YPt2Si (space group P63/mmc) by r²SCAN+rVV10 → average DOS within approximately ±0.2 eV of the Fermi level 0.388 states/eV per atom
La6CoSn2 (space group P-62m), +1.5% biaxial strain in the (0001) plane, other dimensions held by DFT-r2SCAN → average DOS within approximately ±0.2 eV of the Fermi level 1.291 states/eV per atom, E_strain 4.580 meV per atom, mean biaxial stress (tension positive) 1.529 GPa
SnGe₄Pb (space group P3m1) by WC → average DOS within approximately ±0.2 eV of the Fermi level 0.130 states/eV per atom
SrAuAs (space group P-6m2), at 2 GPa by r²SCAN+D4 → average DOS within approximately ±0.2 eV of the Fermi level 0.054 states/eV per atom
Fe₂Ni₄SeS₃ (space group Cm) by DFT-r2SCAN → average DOS within approximately ±0.2 eV of the Fermi level 0.542 states/eV per atom
Nb6Si2BC (space group C2/m), on the lattice of Zr6Si2BC by DFT-PBEsol → average DOS within approximately ±0.2 eV of the Fermi level 0.536 states/eV per atom
MgRu2CoC (space group P4/mmm) by DFT-HSE06 → average DOS within approximately ±0.2 eV of the Fermi level 0.401 states/eV per atom, Hill-averaged shear modulus GH 147.8 GPa, Hill Young's modulus EH 368.9 GPa, C11 547.7 GPa, C12 100.4 GPa, C13 122.9 GPa
FeCoIn (space group I4mm) by DFT-HSE06 → average DOS within approximately ±0.2 eV of the Fermi level 0.340 states/eV per atom, spin polarisation in the vicinity of the Fermi level -46.42 %, highest spin magnetic moment among all atomic sites 3.167 Bohr magnetons
Zr₂PtNiSi₄ (space group Pm), +3% (100) biaxial strain by AM05 → average DOS within approximately ±0.2 eV of the Fermi level 0.544 states/eV per atom
WAu₄ (space group I4/m), uniaxial ε_[100] = +2%, ε⊥ = 0 by DFT (LDA) → average DOS within approximately ±0.2 eV of the Fermi level 1.014 states/eV per atom
Mo₃Au₂ (space group I4/mmm), at the lattice parameters of Nb₃Au₂ by DFT (LDA) → average DOS within approximately ±0.2 eV of the Fermi level 0.724 states/eV per atom
In4AlN2As3 (space group Cm) by DFT-r2SCAN → average DOS within approximately ±0.2 eV of the Fermi level 0.093 states/eV per atom
TaIr₂Co (space group Amm2), at the lattice parameters of MoIr₂Co by DFT (LDA) → average DOS within approximately ±0.2 eV of the Fermi level 0.586 states/eV per atom
Mn3Sn (space group P63/mmc), at 6 GPa by DFT-r2SCAN → average DOS within approximately ±0.2 eV of the Fermi level 0.695 states/eV per atom, spin polarisation in the vicinity of the Fermi level -38.16 %, highest spin magnetic moment among all atomic sites 3.639 Bohr magnetons; vs observed: Mn3Sn (P63/mmc) at ambient pressure: ordered moment 3 μB (for Mn, by neutron diffraction)
IrHgS₄ (space group P2/m) by rev-vdW-DF2 → average DOS within approximately ±0.2 eV of the Fermi level 0.449 states/eV per atom
Mo₄AlSn (space group I422) by MS1 → average DOS within approximately ±0.2 eV of the Fermi level 0.882 states/eV per atom
Pt₃Cu₇ (space group Cm) by DFT (LDA) → average DOS within approximately ±0.2 eV of the Fermi level 0.435 states/eV per atom
La₃NiGa₅ (space group P6̄2m) by DFT-PBEsol → average DOS within approximately ±0.2 eV of the Fermi level 0.692 states/eV per atom
PrRuSi (space group P4/nmm) by r²SCAN-L (remark: 4f moments left out) → average DOS within approximately ±0.2 eV of the Fermi level 0.733 states/eV per atom, highest spin magnetic moment among all atomic sites 0.000 Bohr magnetons; vs observed: ordered moment 2.67 μB (for Pr, by neutron diffraction)
NbAg₃ (space group P4/nmm), uniaxial ε_[001] = -1.5%, ε⊥ = 0 by DFT-r2SCAN → average DOS within approximately ±0.2 eV of the Fermi level 0.422 states/eV per atom, E_strain 2.245 meV per atom, σ_uniaxial (tensile > 0) -2.597 GPa
HfRh5 (space group Cmmm) by LAK → average DOS within approximately ±0.2 eV of the Fermi level 1.016 states/eV per atom
Sc₄Ag₂MgAl (space group R3̄m), uniaxial [112̄0] strain of +0.75% by DFT-r2SCAN → average DOS within approximately ±0.2 eV of the Fermi level 0.831 states/eV per atom, E_strain 0.322 meV per atom, σ_uniaxial (tensile > 0) 0.641 GPa
Nb₃Co₃Pt₂ (space group Pmm2) by DFT-r2SCAN → average DOS within approximately ±0.2 eV of the Fermi level 0.789 states/eV per atom, spin polarisation in the vicinity of the Fermi level -3.29 %, highest spin magnetic moment among all atomic sites 2.012 Bohr magnetons
Ti₂Ru₇ (space group Fmmm), uniaxial [001] strain of +1.5% by r²SCAN+SOC → average DOS within approximately ±0.2 eV of the Fermi level 1.206 states/eV per atom